Calculated properties

hcp Eu | DFT (r2SCAN) | volume per atom 42.7 Å³/atom [expt.: Eu (Im-3m): volume 47.13 Å³/atom (5 K, diffraction)]
(331) Cd3IrLa3 surface (Fd-3m, #227) | DFT (r2SCAN) | surface energy 0.87 J/m^2
CrHf2O6 (P-1, #2) | r²SCAN+U | mass per unit volume 8.78 g/cm³ | energy above the convex hull of competing phases 136 meV per atom
Cu2Te3 (C2/m, #12), neutral Cu monovacancy, Cu-rich | r²SCAN+rVV10 | E_form 0.15 eV
Er3InS6 (Pnnm) | hybrid DFT (HSE06) (remark: 4f levels left out) | computed band gap Eg 1.83 eV
O4SnZr (Cmmm, #65) | DFT (r2SCAN) | formation energy from the elements -2.77 eV/atom
Mg3O4Ti (Pm-3m, #221) | DFT (r2SCAN) | max. atomic moment 1.18 μ_B | saturation magnetic polarisation Js 0.00 T | Fermi-level spin polarization magnitude 0.00 % | energy by which FM order is favored over the best competing order -44 meV per magnetic atom
Ba3NSn (P63/mmc, #194) | hybrid DFT (HSE06) | computed band gap Eg 0.00 eV
O8SnTi3 (P-421m, #113) | DFT (r2SCAN) | volume per atom 10.8 Å³/atom
Ag2Al3Ca (P6/mmm, #191) | DFT (r2SCAN) | volume per atom 19.2 Å³/atom
Sc5N4 (R-3m), (0001) surface | DFT (r2SCAN) | work function 4.75 eV
L12 Ir3Ta | DFT (r2SCAN) | volume per atom 14.8 Å³/atom [expt.: volume 14.67 Å³/atom (diffraction)]